Simulation summary

formula, symmetry, system, theory, remark, result, lab value
Al2Sr3O6, R-3, -, HSE06 hybrid DFT, -, average volume per atom 15 Å³ per atom, -
rock-salt ZrN, Fm-3m, no spin, r2SCAN+rVV10, -, average volume per atom 12 Å³ per atom, ZrN (Fm-3m): volume 11.99 Å³/atom (diffraction)
PrRbTe4, P4/nbm, -, r2SCANh, 4f moments left out, net magnetization 0.0 Bohr magnetons per atom, -
TiHf4C5, I4/m, neutral vacancy on the carbon sublattice, r2SCAN meta-GGA, -, net magnetic moment of the vacancy supercell relative to the pristine supercell 0.00 Bohr magnetons, -